First-principles data

We ran r²SCAN+D3(BJ) on an isolated sheet of ordered In0.5Ga0.5S0.25Se0.75 [#8] (2L) and found that its average nearest-neighbor distance ⟨dNN⟩ is 2.509 Å, its thickness between the outermost atoms is 13.32 Å and its average interlayer spacing is 8.201 Å.
When a neutral I vacancy (site 1 of 2) in Sb2SSeI2 [Pmn21] (24-atom cell, from the pure elements) is calculated with SevenNet-0+D3(BJ) (machine-learned potential), the E_form is 1.51 eV.
We ran DFT (PBEsol) on a sheet of SnSiSSe3 and found that its cell parameter a is 3.591 Å, its lattice parameter b is 6.253 Å, its average nearest-neighbor distance ⟨dNN⟩ is 2.447 Å, its thickness between the outermost atoms is 3.013 Å and its average bond length from Se to its 3 closest atoms is 2.574 Å.
When zinc-blende CuCl(110) surface (9.4 Å thick film) is calculated with r²SCAN+D3(BJ), the ionization potential (IP) is 5.40 eV.
When intermetallic PdMg3(111) surface [#221] (12.0 Å thick film) is calculated with DFT (PBEsol), the γ_surf is 0.91 J/m2.
We ran DFT (PBEsol) on a substitutional Ge impurity at the P site (Ge_P) in Al4N3P [#156] (1 of 4 replaced) and found that its cell parameter a is 3.228 Å, its cell length c is 11.05 Å, its mean dopant-site bond length (CN = 4) is 2.377 Å and its relative variation of the volume per atom is -0.122 %.
We ran DFT (PBE) on MnP-type CoP(001) surface (13.7 Å thick film) (remark: doubtful: it includes the strain energy of another functional's geometry) and found that its γ_surf is 1.72 J/m2.
When the (001) facet of nickel gallium antimonide Ni3Ga2Sb2 [#12] (10.3 Å thick film) is calculated with DFT (LDA), the work function φ is 4.33 eV.
We ran PBE+D3(BJ) on I substituting for Se (site 1 of 2) in 4Hb-TaSe2 [P63/mmc] (1 in 24) and found that its substitution energy E_sub is 0.45 eV.
When an isolated sheet of γ-GaSe [#160] (3L) is calculated with r²SCAN+D3(BJ), the energy of cleavage is 0.27 J/m2.
When ZrO2 (P42/nmc) is measured, the volume is 11.16 Å³/atom (diffraction). When t-ZrO2 is calculated with CHGNet 0.3.0 (machine-learned potential), the average volume per atom is 11.7 Å3/atom.
We ran DFT (PBE) on C2/c FeSiO3 clinopyroxene(001) surface (5.0 Å thick film) and found that its average nearest-neighbor distance ⟨dNN⟩ is 1.712 Å, its film thickness measured between the outermost atomic centers is 3.358 Å and its minimum distance between any two atoms is 1.626 Å.